First-principles data

## NbSeI$_2$, isolated sheet, strained -2.4% along both in-plane axes
GGA-PBEsol results
E(ε) − E(0): 11.48 meV atom⁻¹
mean in-plane stress (σ$_{xx}$ + σ$_{yy}$)/2 (negative in compression): -1.644 N/m

## orthorhombic InGaAlP$_3$ in Imm2, biaxially strained by +3% in the (001) plane, cell otherwise fixed
revPBE results
harmonic average of the effective mass of holes over crystal directions: 0.198 mₑ
E(ε) − E(0): 18.71 meV atom⁻¹
mean in-plane normal stress in the tension-positive convention: 4.157 GPa

## PbSnCl6 in R3
PBE+D3(BJ) results
formation enthalpy: -1.2 eV per atom

## trigonal CoRhNiAl$_3$ in P3m1
GGA-PBE results
net magnetization: 0.1 μ_B/atom

## tetragonal ordered Sr$_{0.5}$Ba$_{0.5}$HfO$_3$ in P4/mmm
SCAN results
remark: doubtful: it includes the strain energy of another functional's geometry
formation enthalpy: -3.7 eV per atom

## orthorhombic ordered Hf$_{0.8}$Ti$_{0.2}$C in Immm
GGA-PBEsol results
average volume per atom: 12 Å³/atom

## beta-Si$_3$N$_4$ in P6$_3$/m, initially P63/m
PBEsol+D3(BJ) results
remark: doubtful: it includes the strain energy of another functional's geometry
formation enthalpy: -1.3 eV per atom
experiment: formation enthalpy -828 kJ/mol (powder, 298.15 K, fluorine combustion calorimetry)

## GeSi2O6 in C2, -0.75% biaxial strain in the (100) plane
PET-OMat-S (machine-learned potential) results
average volume per atom: 13 Å³/atom

## PtNi4Zn5 in C2/m, -3% uniaxial strain along [100]
GGA-PBEsol results
E(ε) − E(0): 4.151 meV atom⁻¹
uniaxial normal stress (compression negative): -3.399 GPa

## orthorhombic HfGeO$_4$ in Cmmm
GGA-PBEsol results
remark: without LO-TO splitting
highest-frequency Γ mode without LO–TO splitting: 800 cm-1

## MgS3 in P-421m
HSE06@PBE results
theoretical min. direct gap: 2.786 eV

## rhombohedral MnCoC$_2$O$_6$ in R-3, biaxial ε$_∥$ = -0.75%, (0001) plane
GGA-PBE results
average volume per atom: 10 Å³/atom

## GeSiN2O in P21, -1.2% biaxial strain in the (001) plane
GGA-PBEsol results
remark: doubtful
harmonic average of the effective mass of holes over crystal directions: 1.795 mₑ

## MoAs2 in Pa-3
GGA-PBEsol results
net magnetization: 0.7 μ_B/atom

## tetragonal PbZrO$_3$ in P4mm, biaxially strained by +2% in the (001) plane, cell otherwise fixed
HSE06@PBE results
theoretical bandgap: 3.1 eV

## orthorhombic CuNi$_3$Ag$_2$Sn$_2$ in Pmm2
GGA-PBE results
formation enthalpy: 0.0 eV per atom